BiNa<sub>3</sub>Se<sub>4</sub> (space group I-43m, cubic), Ge<sub>Bi</sub> defect, 1 in 4 by r2SCAN -> lattice parameter along the a axis 7.461 Å, doped-site bond distance d<sub>avg</sub>, averaged over the 4 nearest neighbours 2.370 Å, ΔV<sub>atom</sub>/V<sub>atom</sub> -2.641 %
beta-tin Si (space group I41/amd), neutral O interstitial, 32-atom cell, from the pure elements by MACE-MPA-0 (machine-learned potential) -> formation energy E<sub>f</sub> -1.6 eV
cubic CsRbLiInCl6 (space group F-43m, No. 216) by PBEsol -> Debye temperature from elastic constants 217.3 K
TiZr<sub>2</sub>HfO<sub>8</sub> (space group I-4, tetragonal), Vac<sub>O</sub><sup>×</sup> defect (3-fold site), 24-atom cell, from the pure elements by PBEsol -> formation energy E<sub>f</sub> 5.9 eV
AlCu (space group P4/mmm), (110) surface, 6.0 Å film by PBEsol -> DOS near E<sub>F</sub> (about ±0.2 eV) 0.364 states/eV per atom
Bi<sub>2</sub>SeS<sub>2</sub> (space group Pm, monoclinic) by PET-OMat-S+D3(BJ) (machine-learned potential) -> E<sub>form</sub> -0.4 eV per atom
(110) zincblende GaP surface (space group F-43m, cubic), 3.8 Å film by PBE -> ionisation energy 5.5 eV; vs measured: ionisation energy = 5.95 eV ((110) face)
(0001) rhombohedral YOF surface, 18.8 Å film by PBEsol -> mean nearest-neighbour (NN) spacing 2.294 Å, film thickness t from the outermost nuclear positions 17.09 Å, separation of the closest pair of atoms 2.248 Å
Co2Cu2In3Al3 (space group Pm) by PET-OMat-S (machine-learned potential) -> volume per atom 16 Å^3/atom
anatase-type ZrO2 (space group I41/amd), (110) surface, 5.7 Å film by revPBE -> EA 2.8 eV; vs measured: ZrO2 (phase not stated): electron affinity = 2.07 eV
ordered Ge<sub>0.5</sub>Si<sub>2.5</sub>N<sub>4</sub> (space group Pm, monoclinic), C<sub>N</sub> defect (site 3 of 8), 1 in 16 by PBEsol -> total spin magnetic moment of the cell 1 Bohr magnetons, maximum spin magnetic moment on a single atom 0.373 Bohr magnetons
TaCrN2 (space group P-6) by r2SCAN -> magnetization M 0.3 μB per atom